Calculated properties

Q: What does PBE+D3(BJ) give for the (11-20) surface of rhombohedral InB3P2Sb2 [R3m] (7.4 Å film)?
A: The computed direct gap Eg,dir is 0.883 eV.

Q: What does SevenNet-0 (machine-learned potential) give for the (100) surface of monoclinic Sc5InN6 [C2/m] (9.6 Å film)?
A: The surface energy σ is 2.28 J/m2.

Q: What does PBEsol give for neutral V(Sc) in tetragonal ScZrCu2 [P4/mmm] (32-atom cell)?
A: The electronic DOS in a window of about ±0.4 eV centered on the Fermi energy is 0.991 states/eV per atom.

Q: What does PBE+D3(BJ) give for a sheet of AlOF [Pmmn] (2 layers)?
A: The VBM depth below vacuum is 7.93 eV.

Task: estimate the PW91 result for neutral V(Si) (site 1 of 3) in open-framework Si (Si24) [Cmcm] (36-atom cell).
Answer: computed E_LUMO − E_HOMO 0.000 eV

Task: estimate the PBEsol result for monoclinic CrPd3Co2O6 [C2/m].
Answer: volume 10.3 Å3/atom

Task: estimate the r²SCAN+rVV10 result for the (010) surface of monoclinic Pt3NiSi4 [P21/m] (3.5 Å film).
Answer: electronic DOS in a window of about ±0.2 eV centered on the Fermi energy 0.363 states/eV per atom

Task: estimate the r2SCAN result for the (010) surface of Pb5S3Se2 [Immm] (12.2 Å film).
Answer: E_vac − E_CBM 3.06 eV

Q: What does PBEsol give for the (10-10) surface of L11 NiCu (4.2 Å film)?
A: The WF is 4.90 eV.

Task: estimate the PBEsol result for neutral V(Ge) in rhombohedral ordered Sn1.5Ge1.5N4 [R3] (28-atom cell, from the pure elements) (remark: doubtful: it includes the strain energy of another functional's geometry).
Answer: E_form 6.67 eV

Task: estimate the PBEsol result for orthorhombic MnFeNi2 [Pmmm] (remark: not the ground state).
Answer: length of lattice vector a 2.442 Å, unit-cell edge length b 3.550 Å, lattice constant c 4.901 Å, theoretical density 8.918 g/cm³, mean nearest-neighbour distance 2.442 Å and smallest interatomic separation 2.442 Å

Task: estimate the PBE result for monoclinic AgP2 [P21/c].
Answer: length of lattice vector a 6.241 Å, unit-cell edge length b 5.116 Å, lattice constant c 7.892 Å, theoretical density 4.873 g/cm³, mean nearest-neighbour distance 2.311 Å and β (conventional cell) 113.3 °
Experiment gives AgP2 (P21/c) a = 6.217, b = 5.059, c = 7.806 Å (on the paper's own axes) and a density of 5.01 g/cm³.

Task: estimate the PET-OMAD-S (machine-learned potential) result for neutral V(Sn) in rhombohedral TiSn3S8 [R-3m] (24-atom cell, from the pure elements).
Answer: E_form 2.22 eV

Q: What does LDA give for the (110) surface of rock-salt SnTe [Fm-3m] (6.8 Å film) (remark: doubtful: it includes the strain energy of another functional's geometry)?
A: The surface energy σ is 0.56 J/m2.

Q: What does PBE0@PBE give for monoclinic InGa5Te6 [Cm]?
A: The computed Eg is 1.55 eV.

Q: What does PBE+D3(BJ) give for neutral V(Pt) (site 2 of 3) in trigonal Pt3TeSe5 [P3m1] (36-atom cell, from the pure elements)?
A: The E_form is 2.13 eV.

Q: What does PBE+D3(BJ) give for a two-dimensional (2D) nanosheet of monoclinic AlNbAs2Br2 [Pm] (2 layers)?
A: The computed Eg is 0.17 eV.

Task: estimate the r2SCAN result for a sheet of WMoSeSTe2.
Answer: formation energy from the elements -0.44 eV per atom

Q: What does PBEsol give for Bi(Hf) in tetragonal HfZrGeTiO8 [I-4] (1 in 4) (remark: doubtful)?
A: The substitutional energy is 8.20 eV.

Task: estimate the PBEsol result for Sc3InGa2N6 [C2/m].
Answer: Hill-averaged shear modulus GH 106.9 GPa, E_VRH 274.1 GPa, max. Γ phonon freq. (computed cell) 635.9 cm-1, mixing enthalpy with respect to R-3m ScInN2 and R-3m ScGaN2 22.08 meV/atom, Poisson's ratio (Voigt–Reuss–Hill average) 0.282 and speed of sound (longitudinal, polycrystalline) 7.623 km/s

Q: What does PBE give for AlB3N4 [P3m1]?
A: The computed Eg is 3.61 eV.

Task: estimate the PBEsol result for the (0001) surface of dhcp Al (7.1 Å film).
Answer: WF 3.90 eV
Experimentally, Al (α-Al, fcc, Fm-3m) has a work function of 4.28 eV.

Task: estimate the LDA result for a two-dimensional (2D) nanosheet of rhombohedral Sc2SeTe2 [R3m] (1 layer).
Answer: computed Eg 0.54 eV

Task: estimate the PBEsol result for the (10-10) surface of hexagonal TaW2N3 [P-62m] (12.9 Å film).
Answer: surface energy σ 2.28 J/m2

Task: estimate the LDA result for monoclinic ordered Sb2Se1.5Te1.5 [Pm].
Answer: computed Eg 0.50 eV
When Sb2Se1.5Te1.5 (alloy) is measured, the optical gap is 0.09 eV (optical properties).

Q: What does PBE give for neutral As(P) in orthorhombic ordered GaP0.25As0.75 [Pmm2] (32-atom cell)?
A: The computed largest Eg near the Fermi energy is 0.745 eV and the computed E_LUMO − E_HOMO is 0.745 eV.
Experiment gives GaP0.25As0.75 (alloy, F-43m) a band gap of 1.72 eV (film, photoluminescence).

Task: estimate the non-SCC DFTB (tight binding) result for the (11-20) surface of trigonal SiC2 [P-3m1] (7.3 Å film).
Answer: surface energy σ 1.99 J/m2

Q: What does r2SCAN give for Zr2CSn MAX phase?
A: The electronic DOS in a window of about ±0.4 eV centered on the Fermi energy is 0.336 states/eV per atom.

Q: What does HSE06@PBE give for neutral V(O) (site 3 of 4) in monoclinic TaNbO5 [P21/m] (28-atom cell)?
A: The computed largest Eg near the Fermi energy is 2.480 eV and the computed E_LUMO − E_HOMO is 1.071 eV.

Task: estimate the PBEsol result for As(Si) (site 2 of 4) in rhombohedral C3Si2 [R3m] (1 in 28).
Answer: length of lattice vector a 2.989 Å, lattice constant c 37.64 Å, mean dopant-site bond length (CN = 3) 1.927 Å and volume change per atom 0.155 %

Task: estimate the r²SCAN+D3(BJ)-ATM result for monoclinic ordered NbBr3.5Cl0.5 [Cm].
Answer: formation energy from the elements -1.31 eV per atom

Q: What does PBEsol give for the (101) surface of tetragonal Zr2Fe [I4/mcm] (4.2 Å film)?
A: The electronic DOS in a window of about ±0.2 eV centered on the Fermi energy is 1.311 states/eV per atom.